First-principles data

intermetallic LaRhGa6 in P4/mmm was studied in r2SCAN+SOC, where its computed E_gap equals 0.0 eV.
intermetallic YCuZnAl2 in I4mm was studied in PET-MAD-S 1.6 (machine-learned potential), where its V/N equals 18 A^3/atom.
Within HSE06, In5Ga2P5As2 in R3m ((0001) biaxial strain, ε = +1.5%) is found to have a min. optical phonon freq. at Γ (imag. as negative) of 32.10 cm⁻¹.
Mo3WN2 in Pmm2 (+2% uniaxial strain along [001], other dimensions held) was studied in HSE06, where its min. optical phonon freq. at Γ (imag. as negative) equals 128.8 cm⁻¹.
Zr4NiCu in Cmmm was studied in PBEsol, where its longitudinal wave velocity of the polycrystalline aggregate equals 5.025 km/s, its polycrystalline transverse sound velocity equals 2.505 km/s and its θD from the mean sound velocity equals 317.5 K.
Within rVV10, ScZnAlO4 (scandium zinc aluminum oxide) in R3m is found to have an electron effective mass m* of 0.39 m₀.
L12 titanium trialuminide in Pm-3m was studied in SevenNet-0 (machine-learned potential), where its V/N equals 16 A^3/atom.
Ba2SrAs2 (barium strontium arsenide) in P-3m1 ((0001) biaxial strain, ε = +1.5%) was studied in LDA, where its strain energy equals 3.447 meV/atom and its average in-plane stress (tensile positive) equals 1.116 GPa.
Within PBEsol, SrRu2O6 (strontium ruthenium oxide) in P-31m is found to have a min. optical phonon freq. at Γ (imag. as negative) of 106.6 cm⁻¹.
C5As4 in R3c was studied in r²SCAN, where its orientationally averaged effective hole mass (harmonic average) equals 1.052 m₀.
Within MGGAC, ZnTl2Se4 (zinc thallium selenide) in I-42m is found to have an orientationally averaged effective hole mass (harmonic average) of 0.283 m₀.
intermetallic Ru2CuAl in P4/mmm was studied in LAK, where its D(E) averaged from about 0.2 eV below to about 0.2 eV above EF equals 0.771 states/eV per atom and its average Fermi velocity equals 3.792 10⁵ m/s.
Within LAK, LaSn2Sb in P4/mmm is found to have a computed E_gap of 0.0 eV.
MgGa2SiAs4 in I-42m was studied in PBEsol, where its min. optical phonon freq. at Γ (imag. as negative) equals 70.53 cm⁻¹.
intermetallic ScHfIrPd in F-43m was studied in HSE06 (remark: without LO-TO splitting), where its highest Γ-point phonon frequency equals 237 cm⁻¹.
intermetallic VPt in P21/m was studied in HSE06, where its D(E) averaged from about 0.2 eV below to about 0.2 eV above EF equals 0.746 states/eV per atom and its average Fermi velocity equals 4.166 10⁵ m/s.
Within r2SCAN+rVV10+SOC, C2HgN2S2 in C2/m (at 2 GPa) is found to have a V/N of 17 A^3/atom. In experiments on C2HgN2S2 (C2/m) at ambient pressure, the volume is 20.12 Å³/atom (diffraction).
Within HSE06, NiAs-type IrSn in P63/mmc (+1.5% (11-20) biaxial strain, out-of-plane dimension fixed) is found to have a computed E_gap of 0.0 eV.
SrCaSi (strontium calcium silicide) in F-43m was studied in HSE06, where its V/N equals 34 A^3/atom. When SrCaSi (Pnma) is measured, the volume is 30.63 Å³/atom (diffraction).
LiAgTeBr6 in R3 was studied in rVV10 (remark: doubtful), where its electron effective mass m* equals 0.92 m₀.
Ba2AuP (barium gold phosphide) in Fm-3m ((111) biaxial strain, ε = -1.5%) was studied in MACE-MPA-0 (machine-learned potential), where its strain energy equals 2.290 meV/atom and its average in-plane stress (tensile positive) equals -0.792 GPa.
Within r²SCAN, GaAlPAs in R3m is found to have an a of 3.936 angstrom, a cell parameter along the c axis of 19.28 angstrom, a ρ of 3.903 g/cm^3, a mean NN distance of 2.388 angstrom, a distance from arsenic to the closest atom in its first coordination shell of 2.425 angstrom and a longest As bond length in the first coordination shell of 2.453 angstrom.
intermetallic Ti3Co2Cu in P4/mmm ((001) biaxial strain, ε = -3%) was studied in PET-OMat-S (machine-learned potential) (remark: without LO-TO splitting), where its highest Γ-point phonon frequency equals 285 cm⁻¹.
BaLaAuTe3 in P21/m was studied in HSE06, where its computed E_gap equals 1.0 eV.
intermetallic IrPtSn4 in P4/mmm (+1.6% (001) biaxial strain, out-of-plane dimension fixed) was studied in PBEsol, where its strain energy equals 8.864 meV/atom and its average in-plane stress (tensile positive) equals 3.964 GPa.
YScCu2O4 (yttrium scandium copper oxide) in P-3m1 was studied in PBEsol, where its C33 equals 331.8 GPa, its C44 equals 15.65 GPa, its Poisson's ratio (Voigt–Reuss–Hill average) equals 0.371, its longitudinal wave velocity of the polycrystalline aggregate equals 6.187 km/s, its polycrystalline transverse sound velocity equals 2.800 km/s and its θD from the mean sound velocity equals 391.7 K.
Within TPSS, intermetallic RbMgBi in P4/nmm is found to have an orientationally averaged effective hole mass (harmonic average) of 0.422 m₀.
Within r²SCAN, Zn3TeS2 in I212121 ((001) biaxial strain, ε = +3%) (remark: doubtful) is found to have a static dielectric constant ε0 of 17.
Within r²SCAN, ordered TiP0.25Sb0.75 in Cmmm is found to have a bulk modulus K of 102 GPa.
Within DD-RSH-CAM, LuTaSe4 in P2/c (-3% uniaxial strain along [010]) is found to have a computed minimum vertical band gap of 1.275 eV.
Within SevenNet-0 (machine-learned potential), Lu3NbN4 (lutetium niobium nitride) in Cmmm is found to have a ΔHf of -1.7 eV atom⁻¹.
Within MACE-MPA-0 (machine-learned potential), vanadium monoselenide (VSe) in P63/mmc ((0001) biaxial strain, ε = -2.4%) (remark: not the ground state) is found to have a V/N of 18 A^3/atom. Experiment gives unstrained VSe (P63/mmc) a volume of 16.59 Å³/atom (diffraction).